Computed values

orthorhombic BaCa2Se2S in Imm2, No. 44; SOGGA; volume: 28 Å³ per atom
orthorhombic Cu2ZnSiS2Se2 in Fmm2, No. 42; HSE; volume: 20 Å³ per atom
monoclinic In4NP2As in Pm, No. 6; GFN1-xTB (tight binding); volume: 24 Å³ per atom
hexagonal KYO2 (potassium yttrium oxide) in P63/mmc, No. 194; r²SCAN; volume: 16 Å³ per atom
Mg4Cd2TeSe5 in P1; SevenNet-0 (machine-learned potential); volume: 29 Å³ per atom
tetragonal Y-In-Zn compound Y3InZn2 in P4/mmm, No. 123; PET-MAD-S 1.6 (machine-learned potential); volume: 24 Å³ per atom
SrPd3PtAg in R3m; r2SCAN+SOC; volume: 18 Å³ per atom
tetragonal Cs2BaPtO4 (cesium barium platinum oxide) in I-4m2, No. 119; AM05; volume: 20 Å³ per atom
Ag3PS4 in Pmn21, +1% biaxial strain in the (001) plane; r2SCAN+D3(BJ)-ATM; volume: 21 Å³ per atom; vs lab value: unstrained Ag3PS4 (Pmn21): volume 21.32 Å³/atom (diffraction)
orthorhombic ordered Cd0.25Zn0.5Hg0.25S0.25Te0.75 in Amm2, No. 38; GGA-PBEsol; volume: 29 Å³ per atom
rhombohedral CaZnPH in R-3m, No. 166; SevenNet-l3i5 (machine-learned potential); volume: 17 Å³ per atom
rhombohedral BaMgTl2Cl6 (barium magnesium thallium chloride) in R-3, No. 148; DFT-LDA; volume: 28 Å³ per atom